Within PET-MAD-S 1.6+D3(BJ) (machine-learned potential), monoclinic InTaS2Se2 in Pm (+1% biaxial strain in the (100) plane) is found to have a mean atomic volume of 23.8 Å3/atom.
Within DFT-PBE, BC8 Sn is found to have a mean atomic volume of 33.8 Å3/atom. As measured, Sn (I41/amd) has a volume of 27.06 Å³/atom (298 K, diffraction).
Within DFT-PBEsol, Mg3Sn2O7 in Cmc21 is found to have a mean atomic volume of 11.1 Å3/atom.
Within PET-OMat-S (machine-learned potential), trigonal Pb2MgSeTe2 in P-3m1 is found to have a mean atomic volume of 30.6 Å3/atom.
tetragonal MgMnO3 in I4/mcm was studied in PET-OMat-S (machine-learned potential), where its mean atomic volume equals 9.9 Å3/atom.
monoclinic Sc2Si2O7 in P21/m was studied in r2SCAN+D3(BJ), where its mean atomic volume equals 11.1 Å3/atom. Experiment gives Sc2Si2O7 (C2/m) a volume of 11.47 Å³/atom (diffraction).
Within rev-vdW-DF2, orthorhombic Sn2FeNbO6 in Pmm2 is found to have a mean atomic volume of 13.8 Å3/atom.
lonsdaleite (C) in P63/mmc (-4.5% biaxial strain in the (10-10) plane) was studied in PET-OMat-S (machine-learned potential), where its mean atomic volume equals 5.3 Å3/atom. In experiments on unstrained C (P63/mmc), the volume is 5.66 Å³/atom (diffraction).
Within DFT (LDA), Ni in Fm-3m is found to have a mean atomic volume of 10.0 Å3/atom. Measurements on it find a volume of 10.94 Å³/atom (293 K, diffraction).
Within DFT-PBEsol, cubic Fe2RuPb in Fm-3m is found to have a mean atomic volume of 14.5 Å3/atom.
Within DFT-PBEsol, monoclinic ordered GaP0.25As0.75 in Pm (at 1 GPa) is found to have a mean atomic volume of 21.7 Å3/atom.
MnZnO3 in R32 (+3% biaxial strain in the (0001) plane) was studied in PET-OMat-S (machine-learned potential), where its mean atomic volume equals 10.6 Å3/atom.
Within PBE+D3(BJ), orthorhombic SnO in Pmn21 (+0.5% biaxial strain in the (010) plane) is found to have a mean atomic volume of 18.7 Å3/atom. Measurements on unstrained SnO (P4/nmm) find a volume of 18.13 Å³/atom (296 K, diffraction).
Within DFT-r2SCAN, orthorhombic TaTi2VO8 in Pmmm is found to have a mean atomic volume of 10.8 Å3/atom.
CuBiSCl2 in Cmcm (-2% uniaxial strain along [100]) was studied in DFT (LDA), where its mean atomic volume equals 20.3 Å3/atom. Measurements on unstrained CuBiSCl2 (Cmcm) find a volume of 21.81 Å³/atom (diffraction).
Sn3C2Ge in I-4m2 (+2% uniaxial strain along [110]) was studied in PET-OMAD-S (machine-learned potential), where its mean atomic volume equals 19.7 Å3/atom.
tetragonal Na3AsS4 in P-421c (+1.2% biaxial strain in the (100) plane) was studied in PBE+D3(BJ), where its mean atomic volume equals 21.2 Å3/atom.
Within PET-OMAD-S (machine-learned potential), ScLuAl2O6 in Pmma (at 6 GPa) is found to have a mean atomic volume of 9.5 Å3/atom.
Within SCAN, orthorhombic Pt2Pd2GeSn in Pmmm is found to have a mean atomic volume of 17.5 Å3/atom.
Within PET-OMat-S (machine-learned potential), trigonal MgZn2O3 in P3m1 (+0.75% biaxial strain in the (10-10) plane) is found to have a mean atomic volume of 12.4 Å3/atom.
Within SevenNet-l3i5 (machine-learned potential), RuWCN in P63mc is found to have a mean atomic volume of 10.4 Å3/atom.
bcc Fe in Im-3m (-2.4% uniaxial strain along [001]) was studied in DFT-PBEsol, where its mean atomic volume equals 10.7 Å3/atom. Measurements on unstrained Fe (Im-3m) find a volume of 11.64 Å³/atom (10 K, diffraction).
Within DFT-r2SCAN, A15 V3Sb in Pm-3n is found to have a mean atomic volume of 14.8 Å3/atom. In experiments on it, the volume is 15.07 Å³/atom (diffraction).
Within revPBE+D3(BJ), 2H-SnS2 in P-3m1 (+2% uniaxial strain along [1-100]) is found to have a mean atomic volume of 21.8 Å3/atom.